Computed values

Q: What does HSE06 give for RbTlSn2Cl6 [R3]?
A: The mean electron mass is 0.80 m_e.

Task: estimate the vdW-DF result for Y4PNS2 [P2/m].
Answer: volume 20.7 Å³/atom

Q: What does MS-B86bl give for zinc-blende cadmium telluride (applied [001]–[110] shear of +4.5%)?
A: The energy relative to the unstrained cell is 4.603 meV/atom and the shear stress is 0.885 GPa.

Task: estimate the r2SCAN result for Y3Mg [Pm-3m].
Answer: volume 30.6 Å³/atom

Task: estimate the MS2 result for CaPtGa [P63/mmc].
Answer: energy of formation -0.78 eV/atom

Q: What does HSE06 give for ordered Hf0.25Zr0.75O2 [I-42m]?
A: The computed band gap is 5.83 eV.

Task: estimate the vdW-DF-cx result for SrTe [P63/mmc] (+2.4% uniaxial strain along [11-20]).
Answer: computed smallest direct gap 2.175 eV
Experimentally, unstrained SrTe (Fm-3m) has a smallest direct gap of 3.6 eV (optical spectroscopy).

Q: What does r2SCAN give for LiCdPTe4 [I-4]?
A: The hole mass (harmonic mean over directions) is 0.587 m_e.

Q: What does PET-OMat-S (machine-learned potential) give for Hf3CN2 [Immm]?
A: The volume is 12.0 Å³/atom.

Task: estimate the HSE06 result for HgZn2Te3 [Imm2].
Answer: computed smallest direct gap 1.331 eV

Task: estimate the PET-OMat-S+D3(BJ) (machine-learned potential) result for In2Sb2S3Se3 [R3m] (-1% biaxial strain in the (0001) plane) (remark: without LO-TO splitting).
Answer: top optical phonon 276 cm-1

Q: What does r2SCAN+rVV10 give for ordered Sr0.5Ca0.5Sb2 [P-1] (biaxial ε∥ = -1%, (001) plane)?
A: The density of states within about 0.4 eV of the Fermi level is 0.247 states/eV per atom, the energy relative to the unstrained cell is 1.548 meV/atom and the mean in-plane stress, positive in tension is -0.893 GPa.